1. ZrAg2(100) (#139), slab thickness = 8.8 Å: DFT-HSE06 calculated band gap 0.00 eV
2. half-Heusler HfPtPb (F-43m), (110) surface, 11.3 Å film: DFT-PBEsol surface energy 1.67 J/m2
3. L12 TiPd3 (#221), Sc(Ti) center, dopant: Sc, 25%: DFT (LDA) (remark: doubtful: the average over energy may be far from the value at the Fermi level itself, and can even change the other way) density of states within about 0.4 eV of the Fermi level 0.310 states/eV per atom
4. ε-InSe (P-6m2), Cr substituting for In (site 1 of 2), 6.25% Cr: TASK (remark: doubtful: the moment doesn't fit the electron count, so bands are partly filled on this k-mesh) net spin moment of the cell 3.222 μB, largest spin moment on one atom 3.405 μB
5. LaHfNO2 (#24), neutral v(La) center, 30-atom simulation cell, with respect to the elemental phases: r²SCAN+D3(BJ) (remark: doubtful: it includes the strain energy of another functional's geometry) formation energy 10.11 eV
6. ordered SnS1.2Se0.8 (#12), sheet, layer count 2: HISS calculated smallest direct gap 2.091 eV [lab value: bulk SnS1.2Se0.8 (alloy, P-3m1): band gap = 1.71 eV (300 K, piezoreflectance)]
7. SnTiO3 (#2), Ga(Sn) center, 1 out of 6: DFT-PBEsol (remark: doubtful: it relaxed to a cell whose proportions differ from the given one's by over 8%) net spin moment of the cell 1 μB, largest spin moment on one atom 0.159 μB
8. CsNaPbF6 (#149): DFT-HSE06 calculated widest gap near the Fermi level 5.910 eV, calculated gap between filled and empty levels 5.910 eV
9. Au2Ag3Zn6 (C2/m), (100) surface, 18.7 Å film: DFT-HSE06 (remark: doubtful: it includes the strain energy of another functional's geometry) surface energy 0.72 J/m2
10. Al2SiTe (I-42d), (110) surface, 10.5 Å film: DFT-r2SCAN electron affinity 4.41 eV
11. Sr3Ga3Ge2TaO14 (#150): DFT-HSE06 calculated widest gap near the Fermi level 5.372 eV, calculated gap between filled and empty levels 5.372 eV
12. Cd4Zn3Se2Te5 (#160), neutral v(Cd) center (next to 4 Te), 42 atoms/cell: DFT-r2SCAN calculated widest gap near the Fermi level 0.629 eV, calculated gap between filled and empty levels 0.000 eV
13. Ba12Al2Zn (#87): DFT-PBEsol volume 47.1 Å³/atom
14. A15 Nb3Ge (Pm-3n), Rh substituting for Ge, 12.5% Rh: HSE12s density of states within about 0.4 eV of the Fermi level 0.782 states/eV per atom
15. Fr2Ni3S4 (Fmmm), (110) surface, 10.1 Å film: DFT-r2SCAN (remark: doubtful: the gap is so narrow that the bands may be crossed or inverted) calculated band gap 0.08 eV
16. W2Mo8AlNi (P-1): DFT-HSE06 calculated band gap 0.00 eV
17. RhPd3As8(0001) (#148), slab thickness = 3.5 Å: DFT-r2SCAN work function 4.93 eV
18. AsNbO4 (P-1): r²SCAN+D3(BJ)-ATM volume 13.8 Å³/atom
19. CoAl11 (#164), Pt(Co) center, 1 out of 4: DFT-HSE06 (remark: doubtful) net spin moment of the cell 3.881 μB
20. ScHfIrPd(110) (#216), slab thickness = 9.2 Å: r²SCAN+SOC (remark: doubtful: it includes the strain energy of another functional's geometry) surface energy 1.51 J/m2
21. Hg2Zn4S2TeSe3 (#8): DFT-HSE06 (remark: doubtful: it includes the strain energy of another functional's geometry) energy of mixing from HgZn2SSe2 and HgZn2STe2 in the P3m1 structure 1.848 meV/atom
22. Co(0001) (#191), slab thickness = 11.2 Å: DFT-HSE06 (remark: doubtful: the run may have ended in a false, metastable or unconverged electronic or spin state) density of states within about 0.2 eV of the Fermi level 0.259 states/eV per atom, spin polarisation near the Fermi level -11.93 %, largest spin moment on one atom 2.167 μB
23. Cd3SeTe2(010) (#9), slab thickness = 13.5 Å: bond-order (force field) surface energy 0.63 J/m2
24. LaIrGeN, (100) film, ~10 Å thick, indexed on the ordered crystal's axes, outermost Ir replaced by Pd: DFT-r2SCAN work function 2.90 eV
25. IrCo5 (Cm), (010) surface, 7.6 Å film: DFT-PBEsol mean distance to the nearest neighbour 2.394 Å, distance between the film's outermost nuclei 6.391 Å, shortest distance between two atoms 2.332 Å
26. PdNiF6(11-20) (#148), slab thickness = 4.9 Å: DFT-r2SCAN surface energy 0.75 J/m2
27. Ir8In(110) (#139), slab thickness = 11.6 Å: DFT-PBEsol work function 5.55 eV
28. RaSr2F6 (#139): PET-MAD-S 1.6+D3(BJ) (machine-learned potential) volume 17.8 Å³/atom
29. Sc3InCr2O12 (#38): DFT-r2SCAN (remark: doubtful) hole mass (harmonic mean over directions) 2.067 m_e
30. Ti2MoFe (#123): optPBE-vdW (remark: doubtful: it includes the strain energy of another functional's geometry) formation energy -0.22 eV/atom
31. YbNi2Ge2(100) (#139), slab thickness = 8.0 Å: DFT-PBEsol calculated band gap 0.00 eV [lab value: bulk YbNi2Ge2 (I4/mmm): band gap = 0 eV (a metal, no gap)]
32. YAuSi (P-6m2), (11-20) surface, 8.5 Å film: r²SCAN+SOC surface energy 1.55 J/m2